Computed values

SCAN run on ordered Mg0.5Zn0.5O [Pmn2_1], (001)-plane biaxial strain: +2% finished: calculated E_gap = 2.33 eV; vs measured: Mg0.5Zn0.5O (alloy, P63mc): band gap 4.5 eV (film)
PBEsol run on Sr2GeMnO6 [P-3m1] (remark: not the ground state) finished: calculated E_gap = 1.31 eV
r²SCAN+rVV10 run on ordered InGa0.5Al0.5Se3 [P-6m2] finished: calculated E_gap = 0.00 eV
PBEsol run on Zn3S2Se [P3m1], (0001)-plane biaxial strain: +3.6% finished: calculated E_gap = 1.32 eV
HSE06@PBE run on tetragonal WO3 [P4/nmm], (001)-plane biaxial strain: -1.6% finished: calculated E_gap = 2.25 eV; vs measured: unstrained WO3 (phase not stated): band gap 2.7 eV (indirect, approximate)
HSE03 run on WTeSe, sheet finished: calculated E_gap = 1.77 eV
r2SCAN run on ordered Sc0.5In0.5N [R-3m] finished: calculated E_gap = 2.31 eV
SCAN run on TiWO5 [Pmn2_1] finished: calculated E_gap = 1.21 eV